{"formula": "1T-HfSe2", "sg": "P-3m1, trigonal", "xc": "optB88-vdW", "computed direct gap E_g,dir [eV]": 1.494, "measured": "smallest direct gap = 2.02 eV (1T, reflectivity)"}
{"formula": "trigonal AlGaInP3", "sg": "P3m1, trigonal", "xc": "PBE", "computed direct gap E_g,dir [eV]": 1.158}
{"formula": "cubic SnF2", "sg": "Fm-3m, cubic", "xc": "PBE0@PBE", "computed direct gap E_g,dir [eV]": 5.239}
{"formula": "Mg2CdZnS4", "sg": "C2/m", "xc": "HSE06@PBE", "computed direct gap E_g,dir [eV]": 2.301}